Compound & Symmetry & System & Theory & Remark & Result & lab value \\
\hline
Al$_4$AsSb$_3$ & P3m1, #156 & - & rSCAN & - & electron effective mass 0.13 m_e & - \\
GeSi$_6$C$_7$ & R3m, #160 & - & GGA-PBE & - & hole effective mass (harmonic mean over directions) 0.613 m_e & - \\
WMoO$_6$ & P2$_1$, #4 & - & LDA & doubtful: it includes the strain energy of another functional's geometry & formation energy from the elements -2.3 eV/atom & - \\
NaAgB$_2$ & P-6m2, #187 & external pressure of 6 GPa & GGA-PBE & - & electronic density of states near the Fermi level (within about 0.2 eV) 0.137 states/eV per atom & - \\
CdGe$_2$SiTe$_5$ & P3m1, #156 & -1.6% (0001) biaxial strain & rev-vdW-DF2 & - & electronic density of states near the Fermi level (within about 0.2 eV) 0.560 states/eV per atom; avg. in-plane stress (+ = tension) -0.667 GPa & - \\
MgO & F-43m, #216 & - & GGA-PBEsol & - & V/N 12 Å³/atom & MgO (Fm-3m): volume 9.35 Å³/atom (300 K, diffraction) \\
antiperovskite MgCo3C & Pm-3m & - & LDA & doubtful & electronic density of states near the Fermi level (within about 0.2 eV) 0.821 states/eV per atom; degree of spin polarisation around E$_F$ -24.81 % & - \\
LaPd$_2$Ge$_2$ & I4/mmm, #139 & [100], [001] shear strain component = +6.75% & r²SCAN & - & electronic density of states near the Fermi level (within about 0.2 eV) 0.506 states/eV per atom; strain energy E$_s$ 14.69 meV atom⁻¹; shear stress τ 3.538 GPa & - \\